Calculated properties

compound & symmetry & system & method & average volume per atom [Å³ per atom] & experiment \\
\hline
Zr$_4$Hf$_3$C$_2$N$_5$ & I4mm & biaxially strained by +0.8% in the (001) plane & PET-MAD-S 1.6 (machine-learned potential) & 12.4 & - \\
Sn5Si3 & P1 & -1.6% biaxial strain in the (001) plane & SevenNet-0 (machine-learned potential) & 27.0 & - \\
Sn$_2$Cs$_2$Br$_3$I$_3$ & Pmmm & biaxially strained by -0.75% in the (001) plane & DFT (LDA) & 40.5 & - \\
Mg$_3$Cd$_3$SSe$_5$ & P3m1 & - & DFT-PBE & 27.7 & - \\
Co7Ge2Si2 & P3m1 & -1% biaxial strain in the (10-10) plane & DFT (LDA) & 11.0 & - \\
BiCuF$_4$ & R$\bar{3}$m & under 10 GPa & LAK & 12.9 & - \\
ordered Cd$_{0.75}$Zn$_{0.25}$Se & P$\bar{4}$3m & - & DFT-PBE & 28.1 & - \\
Ti$_4$Hf$_3$N$_7$ & R$\bar{3}$m & biaxially strained by +1.6% in the (0001) plane & DFT-r2SCAN & 10.6 & - \\
VZrS$_3$Se & P3m1 & - & PBE+D3(BJ) & 19.8 & - \\
Ni & Fm-3m & - & RPBE & 11.2 & volume 10.94 Å³/atom (diffraction) \\
Pb$_2$Na$_2$Cl$_3$I$_3$ & P$\bar{4}$m2 & under 0.5 GPa & PET-OMat-S+D3(BJ) (machine-learned potential) & 39.9 & - \\
ordered NbS$_{0.25}$Se$_{1.75}$ & P3m1 & - & PBE+D3(BJ) & 20.5 & - \\